DFT results

## carbon dioxide-III in Cmce
BEEF-vdW results
calculated lowest direct bandgap: 6.796 eV

## CGeO4 in I-4
optB86b-vdW results
electron effective mass: 0.63 m₀

## PbSiTa4V6 in P-3m1
PBEsol results
formation enthalpy: -0.10 eV per atom

## ordered CeCuAl0.5Ga2.5 in Amm2
PBEsol results
volumetric mass density: 7.253 g cm⁻³
mean NN distance: 2.518 Å
unit-cell parameter a: 5.987 Å
unit cell dimension b: 5.993 Å
cell parameter along the c axis: 9.992 Å
mean first-shell distance at the Ce site: 3.257 Å

## AgAl2Cu2Pt3 in Pmmm
PBEsol results
electronic DOS in a window of about ±0.2 eV centered on the Fermi energy: 0.236 states/eV per atom
Hill-averaged shear modulus GH: 77.80 GPa
Hill Young's modulus EH: 205.9 GPa
VRH Poisson's ratio: 0.324
polycrystalline longitudinal elastic wave velocity vl: 4.776 km/s
transverse acoustic velocity vT in polycrystalline form: 2.439 km/s

## Cd3In in Pm-3m, +2.4% (001) biaxial strain
WC results
remark: without LO-TO splitting
ω_max(Γ): 127 cm-1

## SrO2 in Pnma, +1.5% biaxial strain in the (010) plane
HSE06 results
calculated lowest direct bandgap: 4.758 eV

## CuF6Mo in R-3
PBEsol results
volumetric mass density: 4.349 g cm⁻³
mean NN distance: 1.936 Å
unit-cell parameter a: 5.074 Å
cell parameter along the c axis: 14.05 Å
⟨dNN⟩ (Cu site, 6-fold coordination): 2.086 Å

## AgMgScSe3 in Cm, at the lattice parameters of MgAgGaSe3
r2SCAN results
electron effective mass: 1.65 m₀

## CdCrPt2 in P4/mmm, [110] axis strained uniaxially by -1.2%
HSE06 results
calculated band-gap energy: 0.00 eV

## Li2FeGeSe4 in Pmn21
PBEsol results
formation enthalpy: -0.58 eV per atom

## Re3TaTi in Fmm2, -3.6% (001) biaxial strain
r2SCAN results
electronic DOS in a window of about ±0.2 eV centered on the Fermi energy: 0.541 states/eV per atom
strain energy per atom: 65.63 meV per atom
mean biaxial stress (tension positive): -20.11 GPa

## HfMgTe2 in P63/mmc
r2SCAN+rVV10 results
mean atomic volume: 24.6 A^3/atom

## CrHf4Ti in Amm2
PBEsol results
mean atomic volume: 19.0 A^3/atom

## Cu3VO4 (copper(I) vanadate) in I-42m
r2SCAN results
mean atomic volume: 11.5 A^3/atom

## FNaO2Se in P21/m
SOGGA11 results
electron effective mass: 2.38 m₀

## O6RuSr2Zn in I4/m
HISS results
Hill-averaged shear modulus GH: 67.60 GPa
Hill Young's modulus EH: 177.3 GPa
elastic stiffness constant C11: 253.2 GPa
elastic stiffness constant C12: 87.27 GPa
elastic stiffness constant C13: 127.4 GPa
elastic stiffness constant C33: 223.5 GPa

## P (phosphorus) in P42/mnm
vdW-DF3-opt1 results
mean atomic volume: 17.4 A^3/atom
measured: P (Cmce): volume = 19.03 Å³/atom (293 K, diffraction)

## Al2AsB3P4 in R3m
r2SCAN0 results
calculated band-gap energy: 2.06 eV

## Ba4Ga6O12S in I-43m
r2SCAN results
volumetric mass density: 4.275 g cm⁻³
mean NN distance: 2.034 Å
unit-cell parameter a: 9.746 Å
⟨dNN⟩ (Ba site, 3-fold coordination): 2.644 Å

## O12Sn3SrTi4 in Amm2, [010] axis strained uniaxially by -1.5%
r2SCAN results
longest Sn–neighbour distance in the first coordination sphere: 2.360 Å
average transverse strain: 0.828 %

## GePbTe6 in P4/mmm
LDA results
remark: doubtful: it includes the strain energy of another functional's geometry
formation enthalpy: -0.04 eV per atom

## Ca3GeO in Imma, [100] axis strained uniaxially by +1%
HSE06 results
mean atomic volume: 21.2 A^3/atom
measured: unstrained Ca3GeO (Pm-3m): volume = 21.14 Å³/atom (diffraction)

## Ag2Br6Te in R-3
MACE-MPA-0+D3(BJ) (machine-learned potential) results
formation enthalpy: -0.62 eV per atom